## tetragonal Ba<sub>4</sub>Sc<sub>2</sub>Zr<sub>2</sub>O<sub>11</sub> (space group P4/mmm)
r2SCAN results
shear modulus: 77 GPa
Young's modulus: 194 GPa

## trigonal K<sub>2</sub>Pb<sub>2</sub>Ti<sub>2</sub>O<sub>7</sub> (space group P-3)
r2SCAN results
shear modulus: 19 GPa
Young's modulus: 49 GPa

## monoclinic RaSr<sub>2</sub>(O<sub>2</sub>)<sub>3</sub> (space group C2/m)
r2SCAN results
shear modulus: 38 GPa
Young's modulus: 97 GPa

## orthorhombic RaCaSiO<sub>4</sub> (space group Pnma)
r2SCAN results
shear modulus: 45 GPa
Young's modulus: 115 GPa

## hexagonal WRu<sub>7</sub> (space group P-6m2)
r2SCAN results
shear modulus: 199 GPa
Young's modulus: 498 GPa

## tetragonal RbGaTe<sub>2</sub> (space group I-42d)
r2SCAN+rVV10 results
shear modulus: 10 GPa
Young's modulus: 27 GPa

## rhombohedral Mg<sub>2</sub>Ti<sub>3</sub>N<sub>2</sub> (space group R-3m)
r2SCAN results
shear modulus: 81 GPa
Young's modulus: 195 GPa

## hexagonal Hf<sub>3</sub>In<sub>2</sub>B<sub>4</sub> (space group P-6m2)
r2SCAN results
shear modulus: 78 GPa
Young's modulus: 199 GPa

## RuB2 (space group Pmmn)
r2SCAN results
shear modulus: 181 GPa
Young's modulus: 451 GPa
measured: Young's modulus 366 GPa (polycrystal, nanoindentation)

## Sc2PN (space group P63/mmc)
r2SCAN results
shear modulus: 85 GPa
Young's modulus: 212 GPa

## orthorhombic AlTi<sub>4</sub>Ge<sub>2</sub>AsO<sub>16</sub> (space group Pmma)
r2SCAN+rVV10 results
shear modulus: 128 GPa
Young's modulus: 325 GPa

## IrPd6Au2Zn9 (space group Cmmm)
r2SCAN results
shear modulus: 33 GPa
Young's modulus: 93 GPa

## hexagonal MoN (molybdenum mononitride) (space group P6<sub>3</sub>/mmc)
r2SCAN results
shear modulus: 227 GPa
Young's modulus: 567 GPa
measured: MoN (P63mc): shear modulus 190 GPa (ultrasonic sound velocities)

## monoclinic CoV<sub>3</sub>O<sub>9</sub> (space group C2/c)
r2SCAN results
shear modulus: 35 GPa
Young's modulus: 85 GPa

## tetragonal Fe<sub>4</sub>GaB<sub>4</sub> (space group P-4m2)
r2SCAN results
shear modulus: 130 GPa
Young's modulus: 327 GPa

## tetragonal NdOCl (neodymium oxide chloride) (space group P4/nmm)
r2SCAN+rVV10 results
shear modulus: 43 GPa
Young's modulus: 111 GPa

## tetragonal AgCu<sub>2</sub>TaS<sub>4</sub> (space group P-42m)
r2SCAN results
shear modulus: 20 GPa
Young's modulus: 50 GPa

## Al3SbO7 (space group P-1)
r2SCAN results
shear modulus: 124 GPa
Young's modulus: 312 GPa

## trigonal Nb<sub>2</sub>WRe<sub>5</sub>N<sub>12</sub> (space group P321)
r2SCAN results
shear modulus: 150 GPa
Young's modulus: 375 GPa

## LaCdTiNbO7 (space group Imma)
PBEsol results
shear modulus: 89 GPa
Young's modulus: 228 GPa

## triclinic Cd<sub>2</sub>CoMnSi<sub>2</sub>O<sub>10</sub> (space group P-1)
r2SCAN results
shear modulus: 70 GPa
Young's modulus: 182 GPa

## Sr3PbSe4 (space group I4/mmm)
r2SCAN+rVV10 results
shear modulus: 29 GPa
Young's modulus: 73 GPa

## orthorhombic MoFeSi (space group Cmcm)
r2SCAN+rVV10 results
shear modulus: 142 GPa
Young's modulus: 356 GPa

## monoclinic LiMgBeAl<sub>2</sub>PTe<sub>4</sub> (space group P2<sub>1</sub>)
r2SCAN results
shear modulus: 23 GPa
Young's modulus: 60 GPa

## orthorhombic Nd<sub>2</sub>O<sub>2</sub>(CO<sub>3</sub>) (neodymium dioxymonocarbonate) (space group Cmcm)
r2SCAN results
shear modulus: 51 GPa
Young's modulus: 135 GPa

## rhombohedral Ti<sub>2</sub>CN (space group R-3m)
r2SCAN results
shear modulus: 209 GPa
Young's modulus: 502 GPa
measured: Ti2CN (alloy, Fm-3m): Young's modulus 430 GPa (sound velocity)

## rhombohedral NaYTe<sub>2</sub> (space group R-3m)
r2SCAN+rVV10 results
shear modulus: 22 GPa
Young's modulus: 54 GPa

## rhombohedral HoInS<sub>2</sub> (space group R-3m)
r2SCAN+rVV10 results
shear modulus: 28 GPa
Young's modulus: 71 GPa

## monoclinic Hf<sub>9</sub>Ta<sub>7</sub>N<sub>24</sub> (space group C2)
r2SCAN results
shear modulus: 122 GPa
Young's modulus: 316 GPa

## triclinic LiMgSn<sub>2</sub>Ta<sub>3</sub>WO<sub>16</sub> (space group P1)
r2SCAN results
shear modulus: 80 GPa
Young's modulus: 203 GPa

## triclinic RhV<sub>4</sub>S<sub>8</sub> (space group P-1)
r2SCAN results
shear modulus: 49 GPa
Young's modulus: 120 GPa

## tetragonal CdZnSn<sub>2</sub>As<sub>4</sub> (space group I-4)
r2SCAN+rVV10 results
shear modulus: 30 GPa
Young's modulus: 77 GPa